First-principles data

When copper mercury aluminum selenide (CuHg2AlSe4) (space group I-42m, tetragonal) is calculated with r2SCAN, the lattice constant a is 5.828 Å, the lattice constant c is 11.92 Å, the density is 6.623 g/cm³ and the mean distance to the nearest neighbour is 2.483 Å.
When La2AsSe (space group Pmmn) is calculated with PBEsol, the lattice constant a is 4.295 Å, the lattice constant b is 6.056 Å, the lattice constant c is 8.588 Å, the density is 6.418 g/cm³ and the mean distance to the nearest neighbour is 3.004 Å.
When palladium telluride (PdTe5) (space group P-1, triclinic) is calculated with r2SCAN, the lattice constant a is 4.150 Å, the lattice constant b is 6.801 Å, the lattice constant c is 7.376 Å, the density is 7.029 g/cm³, the mean distance to the nearest neighbour is 2.817 Å and the mean distance from Pd to its 6 nearest neighbours is 2.771 Å.
We ran r2SCAN on SrSnO3 (strontium tin oxide) (space group Cmcm, orthorhombic) (uniaxial strain ∥ [100]: -1.6%) and found that its lattice constant a is 3.136 Å, its lattice constant b is 10.82 Å, its lattice constant c is 7.715 Å, its density is 6.450 g/cm³, its mean distance to the nearest neighbour is 2.163 Å and its shortest distance from Sr to its first shell of neighbours is 2.485 Å. Experimentally, unstrained SrSnO3 (orthorhombic, Pnma) has a density of 6.56 g/cm³ (powder, X-ray density).
When barium lanthanum copper oxide (BaLaCuO4) (space group I4mm, tetragonal) ((001)-plane biaxial strain: +2%) is calculated with r2SCAN, the lattice constant a is 3.988 Å, the lattice constant c is 12.54 Å, the density is 6.723 g/cm³, the mean distance to the nearest neighbour is 2.143 Å, the shortest distance from Cu to its first shell of neighbours is 1.958 Å and the strain normal to the (001) plane is -2.293 %.
We ran r2SCAN on dhcp Pd (space group P63/mmc) and found that its lattice constant a is 2.754 Å, its lattice constant c is 9.102 Å, its density is 11.82 g/cm³, its mean distance to the nearest neighbour is 2.754 Å, its shortest distance from Pd to its first shell of neighbours is 2.754 Å and its longest distance from Pd to its first shell of neighbours is 2.776 Å. Experimentally, Pd (Fm-3m) has a density of 11.9 g/cm³ (native mineral).
We ran HSE06 on magnesium lead tin telluride (MgPb3Sn2Te6) (space group C2/m, monoclinic) (at a pressure of 4 GPa) and found that its lattice constant a is 19.17 Å, its lattice constant b is 4.387 Å, its lattice constant c is 8.806 Å, its density is 7.616 g/cm³, its mean distance to the nearest neighbour is 3.041 Å and its shortest distance from Mg to its first shell of neighbours is 2.936 Å.
When In3BN3P (space group P3m1, trigonal) ((11-20)-plane biaxial strain: -2%) is calculated with r2SCAN, the lattice constant a is 3.412 Å, the lattice constant c is 11.28 Å, the density is 6.142 g/cm³, the mean distance to the nearest neighbour is 1.965 Å, the shortest distance from In to its first shell of neighbours is 2.108 Å and the longest distance from In to its first shell of neighbours is 2.138 Å.
We ran r2SCAN+D3(BJ) on CuSiO3 (copper(II) metasilicate) (space group Pmma, orthorhombic) ((001)-plane biaxial strain: +1%) (remark: not the ground state) and found that its lattice constant a is 8.685 Å, its lattice constant b is 2.857 Å, its lattice constant c is 4.560 Å, its density is 4.098 g/cm³, its mean distance to the nearest neighbour is 1.685 Å and its shortest distance from O to its first shell of neighbours is 1.615 Å. As measured, CuSiO3 (orthorhombic, CuGeO3 type, Pmma) has a = 8.774, b = 2.833, c = 4.636 Å (powder, standard setting, X-ray diffraction, on the paper's own axes).
We ran r2SCAN on gallium aluminum nitride (GaAl5N6) (space group P3m1, trigonal) and found that its lattice constant a is 3.104 Å, its lattice constant c is 15.21 Å, its density is 3.776 g/cm³, its mean distance to the nearest neighbour is 1.893 Å, its shortest distance from N to its first shell of neighbours is 1.880 Å and its longest distance from N to its first shell of neighbours is 1.960 Å.
When CsH (caesium hydride) (space group P63/mmc, hexagonal) is calculated with r2SCAN, the lattice constant a is 4.376 Å, the lattice constant c is 7.606 Å, the density is 3.526 g/cm³ and the mean distance to the nearest neighbour is 3.162 Å. In the lab, CsH (cubic, Fm-3m) shows a density of 3.41 g/cm³.
When cesium gold cadmium iodide (Cs2AuCdI) (space group P4/nmm, tetragonal) is calculated with PBEsol, the lattice constant a is 5.248 Å, the lattice constant c is 16.29 Å, the density is 5.197 g/cm³, the mean distance to the nearest neighbour is 3.320 Å, the shortest distance from Au to its first shell of neighbours is 2.803 Å and the longest distance from Au to its first shell of neighbours is 2.803 Å.